First-principles data

Formula	Space group	Case	Functional	Remark	Result	experiment
orthorhombic Au3Ag4	Immm	+3.6% axial strain in the [010] direction	DFT-LDA	-	N(E) within ~0.2 eV of EF 0.251 states/eV per atom	-
ZrRuNiMg	F-43m	-	r2SCAN meta-GGA	-	mean atomic volume 15.5 A^3/atom	-
orthorhombic Al3BP4	Pmm2	-	PET-OMAD-S (machine-learned potential)	-	mean atomic volume 18.0 A^3/atom	-
zinc blende Si0.5Ge0.5	-	+2.25% uniaxial deformation along [110], cell otherwise fixed	MS2	-	E_strain 5.956 meV/atom; uniaxial stress σ (positive in tension) 3.854 GPa	-
Cu3Ni	Pm-3m	-	DFT-LDA	-	mean atomic volume 10.6 A^3/atom	-
cubic Hf3N4	I-43d	-3% uniaxial strain along [110]	r2SCAN meta-GGA	-	mean atomic volume 10.7 A^3/atom	unstrained Hf3N4 (I-43d): volume = 10.75 Å³/atom (diffraction)
monoclinic ordered In0.5Al0.5Se	C2/c	-	MACE-MPA-0 (machine-learned potential)	-	ω_max(Γ) of the simulation cell 380.9 cm⁻¹	-
tetragonal Ca4La4IrRu	I4/mmm	-1% isotropic strain within the (001) plane	DFT (PBEsol)	-	N(E) within ~0.2 eV of EF 0.908 states/eV per atom; E_strain 2.041 meV/atom; average of the two in-plane principal stresses (tension taken as positive) -0.923 GPa	-
rhombohedral Pd4Cu3	R3	-	SevenNet-0 (machine-learned potential)	-	compression modulus 157 GPa	-
theta-TaN	P-6m2	+1.5% isotropic strain within the (10-10) plane	MS-B86bl	-	N(E) within ~0.2 eV of EF 0.029 states/eV per atom; E_strain 11.61 meV/atom; average of the two in-plane principal stresses (tension taken as positive) 11.33 GPa	-
chalcopyrite CuBSe2	I-42d	+1.5% uniaxial strain along [110]	r2SCAN meta-GGA	-	length of lattice vector a 5.327 angstrom; lattice parameter c 9.592 angstrom; theoretical density 5.668 g/cm^3; mean nearest-neighbor separation 2.162 angstrom; shortest Cu–neighbor distance in the first coordination shell 2.383 angstrom; d_max from Cu to its first coordination shell 2.399 angstrom	-
hexagonal NbAu2	P6/mmm	-	r2SCAN meta-GGA	without LO-TO splitting	highest-frequency Γ mode without LO–TO splitting 170 cm⁻¹	-
tetragonal Fe2B	I4/mcm	under 16 GPa pressure	r2SCAN+rVV10	-	N(E) within ~0.2 eV of EF 0.491 states/eV per atom; near-EF spin polarization -38.18 %; maximum site-projected spin moment 2.327 μ_B	Fe2B (tetragonal CuAl2-type, I4/mcm) at ambient pressure: ordered moment = 1.9 μB (for Fe)
rhombohedral TiRh3	R-3m	-	r2SCAN meta-GGA	-	N(E) within ~0.4 eV of EF 0.842 states/eV per atom	-
MgHgSe2	I-42d	+1% uniaxial strain along [001]	DFT-LDA	-	mean atomic volume 26.9 A^3/atom	-
trigonal MgCu2S2	P-3m1	-	DFT (PBEsol)	-	lowest ω_opt(Γ) (< 0 if imaginary) 117.2 cm⁻¹	-
cubic LiTiPdGa	F-43m	-	SOGGA	-	static k value 29.9	-
Al3NPAs	Imm2	-	DFT (PBEsol)	-	lowest ω_opt(Γ) (< 0 if imaginary) 95.78 cm⁻¹; lattice thermal conductivity at 300 K, averaged over x, y and z 19.92 W m-1 K-1; κl,avg (300 K, no isotope scattering) 19.92 W m-1 K-1	-
2H-SnS2	-	+2.4% axial strain in the [11-20] direction	HSE06+D3(BJ)	-	calculated energy gap 1.96 eV	unstrained SnS2 (P-3m1): band gap = 2.2 eV (298 K, direct)
tetragonal NaCu2PSe4	I-42m	-	PET-OMAD-S (machine-learned potential)	-	formation enthalpy -0.32 eV/atom	-
tetragonal ordered Sc0.8In0.2N	I4/m	-	PET-OMat-S (machine-learned potential)	-	elastic stiffness c44 143.7 GPa; Poisson's ratio from the Hill-averaged bulk and shear moduli 0.215; longitudinal wave velocity of the polycrystalline aggregate 8.333 km s⁻¹; isotropic aggregate VS 5.021 km s⁻¹; Debye temperature ΘD from the average sound velocity 725.6 K	-
Ti2N2O	Cmc21	-	r2SCAN meta-GGA	-	electron band mass 0.93 m_e	-
monoclinic Sn2Cd2SeTe3	Pm	-	DFT (PBEsol)	doubtful	average high-frequency dielectric constant 13.13; zero-frequency electronic refractive index (directional average) 3.624	-
KTaO3	Pm-3m	-1.2% uniaxial strain along [001]	DFT (PBEsol)	without LO-TO splitting	highest-frequency Γ mode without LO–TO splitting 566 cm⁻¹	unstrained KTaO3 (cubic perovskite, Pm-3m): highest zone-centre phonon = 838 cm⁻¹ (295 K, infrared reflectance)